Simulation summary

At the HSE06 hybrid DFT level, Si3Sn2 [C2/m] shows a cell volume per atom of 25.2 Å³ per atom.
At the DFT (PBEsol) level, Ni2Ga2Ge [P-3m1] shows a B0 of 137 GPa.
According to DFT (PBEsol), O4PtTi [I4_1md] has a hole effective mass (harmonic mean over directions) of 1.371 m_0, an arithmetic mean of the Voigt and Reuss shear moduli of 80.88 GPa, a VRH-averaged elastic modulus E of 218.4 GPa, an elastic stiffness c11 of 460.1 GPa and an elastic stiffness c12 of 35.21 GPa.
According to PET-MAD-S 1.6 (machine-learned potential), BiLi2ScTe4 [P2/m] (keeping the Li2YBiTe4 lattice) (remark: without LO-TO splitting) has a top zone-centre optical mode of 215 cm^-1.
At the N12 level, BaCaO2 [P63/mmc] shows a static εr of 21.0.
At the DFT (PBEsol) level, Ir2RhTa [P4/mmm] shows a resistivity ρ at 300 K of 8.0 μΩ·cm.
According to rigid-ion Morse (force field), Mg2O5Zn3 [I4/mmm] ((001) biaxial strain, ε = +1%) has a strain energy Es of 1.820 meV atom⁻¹ and a ⟨σ∥⟩ (tension positive) of 3.099 GPa.
Experiment gives GeOSr3 (Pnma) a volume of 25.73 Å³/atom (diffraction). At the HSE06 hybrid DFT level, cubic antiperovskite GeOSr3 [Pm-3m] shows a cell volume per atom of 25.7 Å³ per atom.
At the r2SCAN meta-GGA level, Cd3MgS3Se [Pm] shows an E_form of -1.01 eV/atom.
At the DFT (PBEsol) level, AgInMg2Se4 [I-42m] shows a Debye temperature from elastic constants of 198.1 K.
At the r2SCAN+SOC level, GeVZr [I4/mmm] shows a cell volume per atom of 16.9 Å³ per atom.
At the r2SCAN meta-GGA level, AuCuSb2Sn2 [P-4m2] shows a calculated density of 8.333 g cm⁻³, a mean NN distance of 2.853 Å, a mean interatomic distance between gold and its 8 nearest neighbouring atoms of 2.929 Å and a mean interatomic distance between copper and its 8 nearest neighbouring atoms of 2.841 Å.
At the rev-vdW-DF2 level, GeS8Sn3 [P1] shows a cell volume per atom of 27.0 Å³ per atom.
According to PET-OMat-S (machine-learned potential), Al2Ni3PdTi2 [P-4m2] (strained +1.5% in shear between [001] and [100]) has a strain energy Es of 0.744 meV atom⁻¹ and a shearing stress (τ) of 1.186 GPa.
At the HSE06 hybrid DFT level, AgCu7 [P4/mmm] shows a lowest zone-centre optic mode frequency (negative when imaginary) of 63.46 cm^-1.
According to DFT (PBEsol), CaLaNi [I4mm] has a resistivity ρ at 300 K of 74.6 μΩ·cm.
According to HSE06 hybrid DFT, GePtRh [F-43m] has a lowest zone-centre optic mode frequency (negative when imaginary) of 194.5 cm^-1.
According to r2SCANh, RbRhS2 [P-3m1] has a theoretical minimum direct energy gap of 2.260 eV.
According to HSE06 hybrid DFT, Ni2ReTi3 [P4/mmm] ([100] axis strained uniaxially by -3%) has a theoretical band gap of 0.00 eV.
At the r2SCAN meta-GGA level, LuSnTi [P4/nmm] shows a calculated density of 8.244 g cm⁻³, a mean NN distance of 2.951 Å, a unit cell dimension a of 4.214 Å, a lattice constant c of 7.749 Å and a mean distance between the tin site and the 9 closest atoms of 2.993 Å.
At the AM05+SOC level, WMnNiAl [F-43m] shows a theoretical band gap of 0.00 eV.
According to DFT (PBEsol), LaBiAl2O6 [R3] (remark: doubtful: two programs disagree under PBEsol) has a ne − no of -0.036.
At the DFT (PBEsol) level, S3Se3Ti2V [P3m1] shows a magnetic moment of 0.09 μ_B/atom.
According to r2SCAN+D3(BJ)-ATM, Cs3Li3P2 [R-3m] has a cell volume per atom of 31.4 Å³ per atom.
According to DFT (PBEsol), Be2HgSe4Zn [Cm] (strained +1.8% in shear between [100] and [010]) (remark: doubtful) has a static εr of 11.8.
According to DFT (PBEsol), Pt4AlGa3Ge4 [P-43m] has a lowest zone-centre optic mode frequency (negative when imaginary) of 81.34 cm^-1.
According to r2SCAN meta-GGA, Ge2Sr [R-3m] (remark: doubtful) has an in-plane Drude plasma frequency of 1.407 eV.
According to r2SCAN meta-GGA, Pb2Y [Cmcm] ((100) biaxial strain, ε∥ = +1.5%, ε⊥ = 0) has a density of states within about 0.2 eV of the Fermi energy of 0.449 states/eV per atom.
At the r2SCAN meta-GGA level, InN4ScY2 [Cmmm] (-3% axial strain along [010] at fixed cross-section) (remark: without LO-TO splitting) shows a top zone-centre optical mode of 665 cm^-1.
At the r2SCAN+rVV10 level, Pt3VSe2Te6 [P3m1] shows a density of states within about 0.4 eV of the Fermi energy of 0.497 states/eV per atom, a spin polarisation in the vicinity of the Fermi level of 21.88 % and a maximum local spin moment of 1.752 Bohr magnetons.
At the DFT (PBEsol) level, Al2InP3 [Pmn2_1] shows a B0 of 79 GPa.
At the r2SCAN meta-GGA level, CoRu2 [P6_3/mmc] (remark: doubtful) shows a cell volume per atom of 12.8 Å³ per atom.